First-principles data

* In6S2Se2Te5 in C2/m: rev-vdW-DF2 average volume per atom 28.2 Å3/atom
* Ge6MoTi2 in C222, +1% (001) biaxial strain: r2SCAN+SOC average volume per atom 15.7 Å3/atom
* WZ AsGa, -1.5% (11-20) biaxial strain: PET-OMAD-S (machine-learned potential) average volume per atom 22.3 Å3/atom; vs lab value: unstrained AsGa (F-43m): volume 22.59 Å³/atom (diffraction)
* Al2BaO6Zr in P2_1/c, at 2.5 GPa: PBEsol average volume per atom 13.3 Å3/atom
* InGaAl8As4P6 in Pm, +0.75% biaxial strain in the (001) plane: PET-OMAD-S (machine-learned potential) average volume per atom 22.1 Å3/atom
* H4Hg2N2BrCl in Pmm2, +1.2% biaxial strain in the (001) plane: HSE06 average volume per atom 16.6 Å3/atom
* ordered InP0.5As0.5 in P3m1: LDA average volume per atom 25.8 Å3/atom
* Nb2SSi in P63/mmc: MS2 average volume per atom 16.1 Å3/atom
* CGe3Si2 in Cm: vdW-DF3-opt2 average volume per atom 17.5 Å3/atom
* Bi3Se4 in R-3m, uniaxial [0001] strain of +2%: r2SCAN+D3(BJ) average volume per atom 29.4 Å3/atom; vs lab value: unstrained Bi3Se4 (R-3m): volume 29.67 Å³/atom (diffraction)
* CoMo3Ru4 in Cmm2: r2SCAN+rVV10 average volume per atom 13.9 Å3/atom
* Al4CI6O in R3m: rVV10 average volume per atom 35.3 Å3/atom
* BePbS2 in R-3m, at 1.5 GPa: PET-OMat-S (machine-learned potential) average volume per atom 18.4 Å3/atom
* La2Ni3 in P-3m1: PBEsol average volume per atom 21.8 Å3/atom; vs lab value: La2Ni3 (Cmce): volume 19.68 Å³/atom (diffraction)
* C24H15F6O8PS8 in P-1: rVV10 average volume per atom 11.2 Å3/atom
* CCuN in R3m: MACE-MPA-0+D3(BJ) (machine-learned potential) average volume per atom 16.5 Å3/atom
* ClF3Ge in Cmc2_1, at 4 GPa: HSE06+D3 average volume per atom 15.6 Å3/atom
* F8IO2Sb in P2_1/c, at 8 GPa: PET-MAD-S 1.6+D3(BJ) (machine-learned potential) average volume per atom 11.1 Å3/atom; vs lab value: F8IO2Sb (P21/c) at ambient pressure: volume 14.60 Å³/atom (diffraction)
* Ac2CaO4 in I4/mmm: PBEsol average volume per atom 16.7 Å3/atom
* AsS4Sc in I-4: SCAN+rVV10 average volume per atom 24.8 Å3/atom
* Al5Co2RhRu2 in P4/mmm: r2SCAN average volume per atom 12.5 Å3/atom
* AlTa6W5 in Immm: PBEsol average volume per atom 16.5 Å3/atom
* Na3Li3Zn2NiO6 in P31m: r2SCAN average volume per atom 10.7 Å3/atom
* InN in F-43m: optB86b-vdW average volume per atom 15.8 Å3/atom; vs lab value: InN (P63mc): volume 15.39 Å³/atom (diffraction)
* CHf4P in I4_1md: SevenNet-0 (machine-learned potential) average volume per atom 19.2 Å3/atom
* C6H16ClIN2Zn in C2/c, at 2 GPa: r2SCAN+D4 average volume per atom 9.4 Å3/atom; vs lab value: C6H16ClIN2Zn (C2/c) at ambient pressure: volume 10.90 Å³/atom (100 K, diffraction)
* Cu3LuNi4O12 in Im-3: SevenNet-0 (machine-learned potential) average volume per atom 9.7 Å3/atom
* Ba2FeCu3Ga10 in Cm, at 10 GPa: r2SCAN average volume per atom 16.6 Å3/atom
* Fe2S9SnSr3 in P-3m1: PBEsol average volume per atom 20.7 Å3/atom
* Ag3AsSe3 in R3c, +0.75% biaxial strain in the (0001) plane: PET-MAD-S 1.6 (machine-learned potential) average volume per atom 24.0 Å3/atom; vs lab value: unstrained Ag3AsSe3 (R3c): volume 23.06 Å³/atom (diffraction)
* ordered HfIrCoIn0.5Ga0.5 in P-4m2, -2% (001) biaxial strain: PBEsol average volume per atom 14.9 Å3/atom
* MnAl6 in Cmcm: PBEsol average volume per atom 15.0 Å3/atom